crystal	space group	system	theory	remark	result	lab value
CsRbPbSnCl$_6$	P2/m	-	PBEsol	-	CBM effective mass 0.24 m0	-
rutile vanadium dioxide	P4$_2$/mnm	(100) facet, 6.9 Å film	vdW-DF-cx	-	electron work function 5.73 eV	VO2 (P21/c): work function 4.81 eV
beta-tin silicon	-	Si$_\text{i}^{×}$, 32-atom cell, from the pure elements	PET-OMAD-S (machine-learned potential)	-	formation energy E$_f$ 1.73 eV	-
MnRhP$_4$	P2/m	(110) facet, 7.3 Å film	PBE	doubtful	calculated band-gap energy 0.00 eV	-
cubic Laves phase ZrNi$_2$	-	Fe$_\text{Ni}$, 25% Fe	PBEsol	-	near-Fermi-level density of states (DOS, window half-width ≈ 0.4 eV) 1.133 states/eV per atom; degree of spin polarisation around E$_F$ -19.78 %; total spin moment m$_s$ of the cell 0.812 μB	-
zinc-blende gallium phosphide	-	(110) facet, 7.7 Å film	MS2	-	electron affinity χ 4.19 eV	electron affinity 3.74 eV ((110) face, photoemission ionisation energy less the band gap)
CdZnTe$_2$	P3m1	(11-20) facet, 4.5 Å film	HSE06@PBE	-	IP 6.12 eV	-
Ta3NbS8	P-3m1	sheet, 1 layer	rVV10	doubtful	near-Fermi-level density of states (DOS, window half-width ≈ 0.2 eV) 0.504 states/eV per atom	-
FeCoPtNi	P4mm	(110) facet, 5.5 Å film	LDA	-	mean NN distance 2.410 Å; slab thickness between the outermost nuclei 3.784 Å; shortest interatomic distance 2.317 Å	-
SrCaCl4	R-3m	-	HSE06@PBE	-	calculated band-gap energy 6.41 eV	-
Al$_2$PAs	R3m	(11-20) facet, 11.8 Å film	rev-vdW-DF2	-	calculated lowest direct bandgap 1.519 eV	-
Cu3Au-type MnNi$_3$	-	Al$_\text{Ni}$, 16.7% Al	PBEsol	-	average of the 12 shortest interatomic distances from the doping site 2.519 Å; ΔV/V (per-atom volumes) 4.577 %	-
Ti$_3$ZrO$_8$	Pmm2	V$_\text{O}^{×}$ (site 5 of 6), 48-atom cell	PBEsol	-	total spin moment m$_s$ of the cell 2 μB; largest on-site spin moment 0.359 μB	-
MgAl2	P-3m1	neutral Al vacancy, 27-atom cell	LDA	-	average nearest-neighbor outward relaxation at the defect site -0.012 Å; largest atomic shift in the host crystal 0.054 Å	-
ScZnAlO$_4$	Imma	-	LDA	-	V/N 10.3 A^3/atom	-
TiTaC$_2$	P4/mmm	-	optB88-vdW	-	near-Fermi-level density of states (DOS, window half-width ≈ 0.2 eV) 0.303 states/eV per atom; average Fermi velocity 6.680 10⁵ m/s	-
Cd$_4$Se$_2$STe	Pm	-	PBEsol	-	calculated band-gap energy 0.36 eV	-
HfZrSn$_2$S$_8$	Pm	2D sheet, 1 layer	r²SCAN+D3(BJ)	-	orientationally averaged effective hole mass (harmonic average) 0.376 m0	-
Ga$_2$NAs	Pmn2$_1$	(100) facet, 7.1 Å film	r2SCAN	-	surface energy γ 0.65 J m⁻²	-
GeSiN$_2$O	Cm	V$_\text{N}^{×}$ (next to 1 Ge and 2 Si), 30-atom cell, from the pure elements	MACE-MPA-0 (machine-learned potential)	-	formation energy E$_f$ 3.53 eV	-
2H-SiC	P63mc	(10-10) surface, 5.3 Å film, hydrogen-capped	PBEsol	-	calculated lowest direct bandgap 3.402 eV	bulk SiC (3C, F-43m): smallest direct gap 5.8 eV (X5v-X1c critical point transition, assigned with band calculation, reflectivity)
LiMgAs	P4/nmm	(100) facet, 5.9 Å film	PBE+D3(BJ)	-	electron work function 3.80 eV	-
MgTaNbO$_6$	P-42$_1$m	(100) facet, 9.5 Å film	PBEsol	-	surface energy γ 1.08 J m⁻²	-
ZrSnSe$_4$	C2/m	-	r²SCAN+rVV10	-	ΔH$_f$ -0.95 eV/atom	-